RPBE gives Pb3S2Se (space group P-3m1) a calculated widest gap near the Fermi level of 0.308 eV and a calculated gap between filled and empty levels of 0.308 eV. PBEsol predicts that hcp Cu has a lattice constant a of 2.531 Å, a lattice constant c of 4.132 Å, a density of 9.203 g/cm³, a mean distance to the nearest neighbour of 2.531 Å and a shortest distance between two atoms of 2.531 Å. As measured, Cu (fcc, Fm-3m) has a density of 8.89 g/cm³ (293 K). LAK gives a (100) slab of ordered GaSe0.5S0.5 (space group Pmn21) (thickness t = 9.3 Å) a calculated smallest direct gap of 1.867 eV. PBE gives an iron substitutional on platinum in A15 Nb3Pt (space group Pm-3n) (dopant: Fe, 25%) a density of states within about 0.4 eV of the Fermi level of 0.935 states/eV per atom, a spin polarisation near the Fermi level of 6.75 %, a net spin moment of the cell of 0.730 μB and a largest spin moment on one atom of 1.156 μB. LDA gives V5CrSi2 (space group P-4m2) (remark: doubtful: it includes the strain energy of another functional's geometry) a formation energy of -0.50 eV per atom. PBEsol gives SnGeSeTe (space group R3m) a formation energy of -0.26 eV per atom. r²SCAN predicts that tetragonal ZrO2 has a volume of 11.3 Å³ per atom. Measurements on ZrO2 (P42/nmc) find a volume of 11.16 Å³/atom (diffraction). PBEsol gives Pt2Co5Ni (space group Immm) a density of 13.08 g/cm³, a mean distance to the nearest neighbour of 2.539 Å, a lattice constant a of 5.079 Å, a lattice constant b of 5.176 Å, a lattice constant c of 7.179 Å and a mean distance from Ni to its 12 nearest neighbours of 2.555 Å. PBE predicts that a neutral carbon vacancy defect (next to 3 Ta and 1 W) in TaWSi2C4 (space group P3m1) (32-atom supercell, referenced to the pure elements) has a formation energy of 0.31 eV. GFN1-xTB (tight binding) predicts that a free-standing 2D crystal of Nb3SnS8 has a density of states within about 0.4 eV of the Fermi level of 0.803 states/eV per atom. rSCAN gives a neutral W vacancy in vacancy-ordered double perovskite Rb2WCl6 (space group Fm-3m) (36-atom cell, from the pure elements) (remark: doubtful: it includes the strain energy of another functional's geometry) a formation energy of 3.19 eV. r²SCAN gives ordered Rb0.5K0.5Ag4Te1.5Se1.5 (space group Pmm2) (remark: doubtful: it includes the strain energy of another functional's geometry) an energy of mixing from K2Ag8Te3Se3 and Rb2Ag8Te3Se3 in the Pmm2 structure of 1.433 meV/atom. HSEsol predicts that ordered In0.25Ga0.25Al0.5N (space group Pm) has a calculated widest gap near the Fermi level of 2.744 eV and a calculated gap between filled and empty levels of 2.744 eV. r²SCAN gives 3C-AlN a bulk modulus of 210 GPa. Experiment gives AlN (wurtzite, P63mc) a bulk modulus of 210 GPa (derived from measured elastic constants). PBE+D3(BJ) gives ReSTe (space group P63mc) a formation energy of -0.12 eV per atom. PBEsol gives a (11-20) slab of ordered Cd0.5Hg0.5S0.5Te0.5 (space group P3m1) (thickness t = 8.7 Å) a mean distance to the nearest neighbour of 2.560 Å, a distance between the film's outermost nuclei of 7.508 Å and a shortest distance between two atoms of 2.460 Å. PBEsol gives the (010) surface of GaAl2P2As (space group Imm2) (3.9 Å film) a surface energy of 0.73 J/m². SevenNet-0 (machine-learned potential) gives the (100) surface of TiNbGe2Si2 (space group C2) (6.4 Å film) a surface energy of 1.28 J/m². r²SCAN+SOC predicts that a (001) slab of rock-salt HfC (space group Fm-3m) (thickness t = 9.3 Å) has a work function of 3.92 eV. As measured, HfC (Fm-3m) has a work function of 3.47 eV (298 K). r²SCAN predicts that a (110) slab of HfZr2N3 (space group I4/mmm) (thickness t = 9.2 Å) (remark: doubtful: it includes the strain energy of another functional's geometry) has a surface energy of 1.67 J/m². PBEsol gives a neutral aluminum vacancy defect in GaAlO3 (space group R32) (40-atom supercell, referenced to the pure elements) a formation energy of 12.22 eV. PBE gives RuMo2IrSi8 (space group Cmmm) a density of states within about 0.4 eV of the Fermi level of 0.410 states/eV per atom. PBEsol predicts that ordered Si0.5Ge0.5 (space group P3m1) has a lattice constant a of 3.912 Å and a lattice constant c of 19.40 Å. PBEsol predicts that a neutral phosphorus-on-gallium antisite defect (next to 4 As) in ordered Ga0.75Al0.25P0.5As0.5 (space group P3m1) (32-atom supercell, referenced to the pure elements) (remark: doubtful) has a formation energy of 2.17 eV. HSE03 predicts that ordered Ga0.2Al0.8As (space group Imm2) has a calculated widest gap near the Fermi level of 1.944 eV and a calculated gap between filled and empty levels of 1.944 eV. PBE gives a nitrogen substitutional on oxygen (site 3 of 4) in SrCaIr3O8 (space group R3m) (on 1 of 16 sublattice sites) (remark: doubtful: it includes the strain energy of another functional's geometry) a substitution energy of 2.80 eV. WC gives the (110) surface of V2N (space group I41/amd) (4.2 Å film) (remark: doubtful: it includes the strain energy of another functional's geometry) a surface energy of 3.09 J/m². PBEsol gives a free-standing 2D crystal of ordered BiSbSe0.5S0.5Te2 (remark: doubtful) an ionization potential of 4.96 eV. PBEsol gives a cadmium substitutional on indium (site 2 of 4) in ordered In0.8Al0.2P (space group Cm) (on 1 of 12 sublattice sites) a substitution energy of 0.93 eV. HSE06 gives a neutral C-on-Si antisite (site 2 of 2) in 4H-SiC (space group P63mc) (32-atom cell) a calculated widest gap near the Fermi level of 2.395 eV and a calculated gap between filled and empty levels of 2.395 eV. When undoped SiC (4H polytype, P63mc) is measured, the band gap is 3.26 eV. Stillinger-Weber (force field) predicts that the (110) surface of zinc-blende GaN (space group F-43m) (4.8 Å film) has a surface energy of 2.42 J/m². LDA predicts that a sheet of GeBi2Se2Te2 (space group R3m) (1 layer) has a cleavage energy of 0.31 J/m².